DFT results

According to PBE, Hf3NbO8 (space group Amm2) (+0.75% biaxial strain in the (001) plane) has a volume of 11.4 Å³/atom.
At the PET-OMat-S (machine-learned potential) level, anti-CdI2-type Ti2O shows a volume of 12.3 Å³/atom.
At the PET-OMAD-S (machine-learned potential) level, ordered Ta0.5Nb0.5Ru (space group P4/mmm) (+2.25% biaxial strain in the (001) plane) shows a volume of 15.7 Å³/atom.
According to MACE-MPA-0 (machine-learned potential), Ca2NbPbO6 (space group P4/mmm) has a volume of 14.8 Å³/atom.
At the PET-OMat-S (machine-learned potential) level, HfTa2Si6 (space group C222) shows a volume of 15.2 Å³/atom.
According to Stillinger-Weber (force field), CdZn2S2Se (space group P3m1) has a volume of 22.2 Å³/atom.
According to Stillinger-Weber (force field), ordered Cd0.2Hg0.8S (space group R3m) (-2.4% biaxial strain in the (0001) plane) has a volume of 24.4 Å³/atom.
According to PBE, Sr2MnCoO6 (space group Fm-3m) (-1.6% uniaxial strain along [110]) has a volume of 11.3 Å³/atom.
At the PBE level, ScInAlN3 (space group Imm2) shows a volume of 11.1 Å³/atom.
At the r2SCAN level, HgCd3S3Se (space group P3m1) shows a volume of 26.4 Å³/atom.
At the rVV10 level, SnO (space group Pmn21) (-2% biaxial strain in the (010) plane) shows a volume of 19.0 Å³/atom. Experiment gives unstrained SnO (P4/nmm) a volume of 17.46 Å³/atom (diffraction).
According to rigid-ion Morse (force field), Ti2SiGeO8 (space group Imm2) has a volume of 9.7 Å³/atom.